Zr2RhAu in P4/mmm, no. 123
functional: HSE
remark: doubtful: it includes the strain energy of another functional's geometry
formation enthalpy: -0.59 eV per atom

ordered Al0.8Ga0.2As in Imm2, no. 44
functional: HSE
remark: doubtful: it includes the strain energy of another functional's geometry
formation enthalpy: -0.61 eV per atom

Sr2ScNbO6 in R-3, no. 148
functional: LDA
remark: doubtful: it includes the strain energy of another functional's geometry
formation enthalpy: -3.53 eV per atom

MgHf2C in R-3m, no. 166
functional: GGA-PBEsol
formation enthalpy: -0.53 eV per atom

SrAgSi in P6_3/mmc, no. 194
functional: optPBE-vdW
formation enthalpy: -0.34 eV per atom

W6AlGe in Pm-3, no. 200
functional: r2SCAN+rVV10
formation enthalpy: 0.02 eV per atom

KLiRbIrH6 in F-43m, no. 216
functional: MS1
formation enthalpy: -0.28 eV per atom

Hf2SnPtSe8 in P2/m, no. 10
functional: PET-MAD-S 1.6 (machine-learned potential)
remark: doubtful: it includes the strain energy of another functional's geometry
formation enthalpy: -0.91 eV per atom

Nb3C in Immm, no. 71
functional: GGA-PBEsol
formation enthalpy: -0.25 eV per atom

Ca2MgNSb in P4/mmm, no. 123
functional: HSE
formation enthalpy: -1.00 eV per atom

Ga2Y2BN5 in Imm2, no. 44
functional: MACE-MPA-0 (machine-learned potential)
formation enthalpy: -0.58 eV per atom

NbRuMo4 in Cmmm
functional: SevenNet-l3i5 (machine-learned potential)
formation enthalpy: -0.01 eV per atom

Fe2Pt in Fd-3m, no. 227
functional: r²SCAN
formation enthalpy: -0.16 eV per atom

NbVAu8 in Cmmm, no. 65
functional: GGA-PBEsol
formation enthalpy: -0.06 eV per atom

Mg4SiGeO8 in F-43m
functional: r²SCAN
formation enthalpy: -2.79 eV per atom

Pb4CdS5 in R-3m, no. 166
functional: PET-MAD-S 1.6 (machine-learned potential)
formation enthalpy: -0.71 eV per atom

Nb4InC2P in P-6m2, no. 187
functional: optB88-vdW
formation enthalpy: -0.68 eV per atom

Rb2PbI4 in C2/m
functional: HSE
formation enthalpy: -1.32 eV per atom

Rh5Ge3 in Cmmm, no. 65
functional: r²SCAN
formation enthalpy: -0.42 eV per atom

Ni2Sn3 in P6_3/mmc, no. 194
functional: GGA-PBEsol
formation enthalpy: -0.27 eV per atom

SnGe3STe3 in Pm
functional: GGA-PBEsol
formation enthalpy: -0.15 eV per atom

Cu5NiSn3Sb3 in R3, no. 146
functional: GGA-PBEsol
formation enthalpy: -0.09 eV per atom

Cu4Zr2Se3S3 in Cm
functional: r²SCAN
formation enthalpy: -0.96 eV per atom

CdBe5S4Te2 in P3m1, no. 156
functional: SevenNet-0 (machine-learned potential)
formation enthalpy: -0.65 eV per atom

HfZrS3Se in Cm, no. 8
functional: RPA@r2SCAN
formation enthalpy: -1.74 eV per atom

LuNi2Si2 in I4/mmm, no. 139
functional: OFR2
remark: doubtful: it includes the strain energy of another functional's geometry
formation enthalpy: -0.83 eV per atom

dolomite (CaMgC2O6)
functional: GGA-PBEsol
formation enthalpy: -2.24 eV per atom
observed: formation enthalpy = -2330 kJ/mol (298.15 K, Holland-Powell assessment of calorimetry and phase equilibria)

Zn2F3I in Cm, no. 8
functional: rVV10
formation enthalpy: -1.84 eV per atom

LaScAg2F8 in I4/mmm
functional: GGA-PBEsol
formation enthalpy: -2.92 eV per atom

HfTiNbSe6 in R3, no. 146
functional: OFR2
remark: doubtful: it includes the strain energy of another functional's geometry
formation enthalpy: -1.17 eV per atom

LiCa2SbO in P4/mmm, no. 123
functional: GGA-PBEsol
formation enthalpy: -1.77 eV per atom

GaB3Sb4 in Pmm2
functional: SevenNet-l3i5 (machine-learned potential)
formation enthalpy: 0.31 eV per atom